Computed values

Task: estimate the PBEsol result for Zr2NiAs2 [P63/mmc].
Answer: a 3.906 angstrom and unit-cell edge length c 12.94 angstrom

Task: estimate the PBEsol result for rocksalt barium monosulfide.
Answer: a 6.344 angstrom
Measurements on it find a = 6.386 Å (rock salt).

Q: What does PBEsol give for cubic InGa3As4 [P-43m, No. 215]?
A: The a is 5.767 angstrom, the density is 5.400 g/cm³, the avg. NN distance rNN is 2.483 angstrom and the Ga–neighbour distance averaged over the 4 closest atoms is 2.467 angstrom.

Task: estimate the PBEsol result for a nitrogen atom occupying an oxygen lattice site (N_O) (site 4 of 4) in monoclinic CuGaW2O8 [P2, No. 3] (substitution level 1/16).
Answer: a 4.586 angstrom, length of lattice vector b 5.667 angstrom, unit-cell edge length c 4.913 angstrom, ⟨d⟩ from the doped site to its 3 NNs 1.912 angstrom and per-atom volume change ΔV/V0 0.080 %

Task: estimate the PBEsol result for a zinc atom occupying a nickel lattice site (Zn_Ni) in tetragonal MgNiH2 [P4/mmm, No. 123] (doped with 25% zinc, biaxially strained by +1% in the ordered crystal's own (001) plane).
Answer: a 3.285 angstrom, unit-cell edge length c 3.302 angstrom, ⟨d⟩ from the doped site to its 4 NNs 1.877 angstrom and per-atom volume change ΔV/V0 5.705 %

Q: What does PBEsol give for a lithium atom occupying a gold lattice site (Li_Au) in orthorhombic LaAu [Cmcm, No. 63] (doped at 1 in 12, biaxially strained by -0.5% in the (001) plane)?
A: The a is 3.912 angstrom, the length of lattice vector b is 11.31 angstrom, the unit-cell edge length c is 4.809 angstrom, the ⟨d⟩ from the doped site to its 9 NNs is 3.156 angstrom and the per-atom volume change ΔV/V0 is 0.442 %.

Q: What does PBE give for orthorhombic Ge2N2O [Cmc21, No. 36]?
A: The a is 9.459 angstrom, the length of lattice vector b is 5.849 angstrom, the unit-cell edge length c is 5.193 angstrom, the density is 4.375 g/cm³, the avg. NN distance rNN is 1.816 angstrom and the smallest interatomic separation is 1.793 angstrom.
Experimentally, Ge2N2O (Cmc21) has a = 9.312, b = 5.755, c = 5.105 Å (time-of-flight neutron diffraction, on the paper's own axes).

Task: estimate the PBE result for a calcium atom occupying an yttrium lattice site (Ca_Y) in tetragonal CsY2CAs [P4mm, No. 99] (doped with 25% calcium, biaxially strained by +1% in the ordered crystal's own (001) plane).
Answer: a 4.844 angstrom, unit-cell edge length c 7.606 angstrom, ⟨d⟩ from the doped site to its 2 NNs 2.576 angstrom and per-atom volume change ΔV/V0 0.003 %